According to PBE, Al3AsInN3 (P3m1) has a volume of 14.6 Å3/atom.
According to rev-vdW-DF2, FePS3 (iron thiophosphate) (C2/m) (-2.4% biaxial strain in the (001) plane) (remark: not the ground state) has a magnetic moment of 0.00 μB/atom.
According to PBEsol, delta2-molybdenum mononitride (-1.6% biaxial strain in the (10-10) plane) has a volume of 9.6 Å3/atom. Experimentally, unstrained MoN (P63mc) has a volume of 10.01 Å³/atom (diffraction).
At the r²SCAN level, Pb3Sr (Pm-3m) (-2% biaxial strain in the (001) plane) shows a calculated density of 9.559 g cm⁻³, a ⟨dNN⟩ of 3.471 Å, a shortest Pb–neighbor distance in the first coordination shell of 3.471 Å, a distance from Pb to its farthest first-shell neighbor of 3.544 Å and an out-of-plane strain normal to (001) of 2.093 %.
At the r2SCAN+rVV10 level, CuIn3 (Immm) shows an electronic density of states near the Fermi level (within about 0.2 eV) of 0.359 states/eV per atom.
According to MACE-MPA-0 (machine-learned potential), C2Cs2Pt (P-3m1) has an E_f of -0.13 eV per atom.
At the GFN1-xTB (tight binding) level, WS2 (tungsten(IV) sulfide) (P63/mmc) (+2% uniaxial strain along [11-20], other dimensions held) shows a calculated electronic band gap of 1.65 eV. Experiment gives unstrained WS2 (P63/mmc) a band gap of 1.4 eV (bulk, indirect).
According to PBE0@PBE, Hf3ZrO8 (P-4m2) has a calculated electronic band gap of 7.10 eV.
According to r²SCAN, delafossite AgTaN2 (R-3m) has a calculated electronic band gap of 1.16 eV.
According to HSE06@PBE, PbMgI4 (R-3m) has a calculated electronic band gap of 2.23 eV.
At the revPBE level, C54 TiSi2 (Fddd) shows an electronic density of states near the Fermi level (within about 0.2 eV) of 0.361 states/eV per atom.
At the r²SCAN level, HfO5W (Pm) (+1.2% uniaxial strain along [001]) shows an a of 3.870 Å, a length of lattice vector b of 3.782 Å, a c lattice constant of 6.608 Å, a calculated density of 7.682 g cm⁻³, a ⟨dNN⟩ of 1.889 Å and a shortest Hf–neighbor distance in the first coordination shell of 1.964 Å.